Calculated properties

| Compound | Space group | Case | Functional | Remark | Result | lab value |
|---|---|---|---|---|---|---|
| Mo₄CrSc | C2/m | - | r2SCAN | - | V/N 15.6 Å³ per atom | - |
| ordered LiTa₀.₅Nb₀.₅O₃ | Imm2 | - | MACE-MPA-0 (machine-learned potential) | - | V/N 12.9 Å³ per atom | - |
| NiAl4 | I4/m | - | LDA | - | density of states N(E) averaged over approximately EF ± 0.2 eV 0.405 states/eV per atom | - |
| SnCrSrPbO₆ | F4̄3m | - | GAM | doubtful: the average over energy may be far from the value at the Fermi level itself, and can even change the other way | density of states N(E) averaged over approximately EF ± 0.2 eV 0.455 states/eV per atom | - |
| Au₅ZnP | P4/mmm | - | PBEsol | - | wavenumber of the lowest-lying optical phonon at the Brillouin zone centre (negative if imaginary) 44.68 cm^-1 | - |
| GaNi₅P | P4/mmm | - | LDA | - | formation energy from the elements -0.52 eV atom⁻¹ | - |
| TiTa4Hf5 | P4/mmm | - | r2SCAN | - | single-crystal elastic constant C33 173.7 GPa; single-crystal elastic constant C44 49.15 GPa; ν (Hill average) 0.366 | - |
| ordered In₀.₈Ga₀.₂N | R3̄m | - | HSE06 | - | theoretical bandgap 1.23 eV | In0.8Ga0.2N (alloy, P63mc): band gap 0.98 eV (film, 10 K, photoluminescence) |
| infinite-layer SrCuO2 | P4/mmm | - | PBEsol+DMFT | - | largest lasting magnetic moment of any d shell in the paramagnetic regime 0.165 μ_B; maximum short-time (τ = 0) d-shell moment 0.748 μ_B; quasiparticle mass renormalisation 1.595 | - |
| CuNa₂F₄ | P2₁/c | under biaxial strain of +2.4% in the (010) plane | vdW-DF | - | V/N 13.7 Å³ per atom | unstrained CuNa2F4 (P21/c): volume 12.26 Å³/atom (diffraction) |
| TaTlCsCl₆ | P3m1 | under biaxial strain of -3% in the (0001) plane | PBEsol | - | V/N 27.0 Å³ per atom | - |
| PtTaS₄ | P2/m | - | vdW-DF-C09 | - | density of states N(E) averaged over approximately EF ± 0.2 eV 0.532 states/eV per atom | - |
| CuPd₂Ge | Fm3̄m | - | HSE12s | - | theoretical bandgap 0.00 eV | - |
| GaIn₂P₂As | Immm | - | PET-OMat-S (machine-learned potential) | - | formation energy from the elements 0.02 eV atom⁻¹ | - |
| ordered Sn₀.₅Si₁.₅GeC | Cm | - | PBEsol | - | density of states N(E) averaged over approximately EF ± 0.2 eV 0.244 states/eV per atom | - |
| ordered CsCaP₀.₅As₀.₅ | I4̄m2 | - | MACE-MPA-0 (machine-learned potential) | - | S-wave velocity of the polycrystalline material 1.746 km s⁻¹; elastic Debye temperature θD 176.5 K | - |
| AgGa | Pm-3m | - | r2SCAN | - | formation energy from the elements 0.13 eV atom⁻¹ | - |
| titanium orthosilicate (TiSiO₄) | Cmmm | - | PBEsol | - | wavenumber of the lowest-lying optical phonon at the Brillouin zone centre (negative if imaginary) 81.17 cm^-1 | - |
| Ga₃ZnFe₄ | R3̄m | ε_[11̄00] = -2.4%, uniaxial | BEEF-vdW | - | theoretical bandgap 0.00 eV | - |
| InZnEu | Imm2 | under biaxial strain of +0.8% in the (001) plane | HSE06 | - | V/N 26.7 Å³ per atom | - |
| Cd4Hg2SeSTe4 | C222 | - | Stillinger-Weber (force field) | - | V/N 31.2 Å³ per atom | - |
| SnPt4S3Se7 | P3m1 | - | optB88-vdW | doubtful: the result may owe much to the strain of another method's geometry | theoretical bandgap 0.16 eV | - |
| C₆H₆N₂O₄Se | Cc | - | SevenNet-0+D3(BJ) (machine-learned potential) | - | wavenumber of the lowest-lying optical phonon at the Brillouin zone centre (negative if imaginary) 29.14 cm^-1 | - |
| Ga₃CuNiPdY₃ | P6̄ | - | r2SCAN | - | bulk modulus 96 GPa | - |